| formula | space group | system | experiment | theory | remark | result |
|---|---|---|---|---|---|---|
| Ruddlesden–Popper K2NiF4 | - | +3.38% shear deformation between [100] and [001] | - | DFT (PBEsol) | - | mean nearest-neighbour (NN) spacing 2.170 angstrom; minimum first-shell distance around Ni 1.988 angstrom; maximum first-shell Ni–neighbour separation r_max 1.992 angstrom |
| Zr4Ir7Co | No. 12 | - | - | DFT (PBEsol) | - | avg. NN distance at the Zr site (16 neighbors) 3.054 angstrom |
| SnGe3Si2N8 | Pm | - | - | SevenNet-l3i5 (machine-learned potential) | - | arithmetic mean of the Voigt and Reuss shear moduli 68.71 GPa; modulus of elasticity (Hill average) 177.2 GPa; isotropic Poisson ratio (VRH) 0.289; Vickers hardness (empirical model) 10.38 GPa; polycrystalline longitudinal sound velocity 6.982 km s⁻¹; polycrystalline shear wave velocity 3.802 km s⁻¹ |
| Cr3ZnN | No. 221 | - | - | DFT (PBE) | doubtful: a missing or small moment may come from starting with too little spin, or none | volume 11.1 A^3/atom |
| LiPtCdGa | No. 216 | - | - | PET-OMAD-S (machine-learned potential) | - | arithmetic mean of the Voigt and Reuss shear moduli 21.60 GPa; modulus of elasticity (Hill average) 60.62 GPa; elastic stiffness c11 112.7 GPa; elastic stiffness c12 100.7 GPa; elastic stiffness c44 46.99 GPa; isotropic Poisson ratio (VRH) 0.404 |
| HgZnSeTe | No. 3 | - | - | DFT (PBEsol) | - | minimum first-shell distance around Zn 2.411 angstrom; maximum first-shell Zn–neighbour separation r_max 2.797 angstrom |
| MgGeN2 | P3m1 | +1.6% biaxial strain in the (0001) plane, other dimensions held | - | DFT (PBEsol) | - | strain energy 6.160 meV/atom; average in-plane stress (tensile positive) 5.137 GPa |
| HfVTiO6 | No. 156 | under 15 GPa pressure | - | DFT (r2SCAN) | - | net magnetization 0.11 μ_B/atom |
| WV2 | No. 227 | - | - | DFT (PBE) | - | isotropic Poisson ratio (VRH) 0.319; polycrystalline longitudinal sound velocity 5.707 km s⁻¹; polycrystalline shear wave velocity 2.939 km s⁻¹; θD from elastic constants 404.0 K |
| Ge | - | - | bulk modulus = 77 GPa (diamond structure, single crystal) | LAK | - | B0 63 GPa |
| alpha-GeSe | Pnma | - | band gap = 1.0 eV (single crystal, optical absorption) | rev-vdW-DF2 | - | calculated energy gap 0.63 eV |
| AgZr2 | No. 139 | - | - | DFT (PBE) | - | ΔHf -0.12 eV per atom |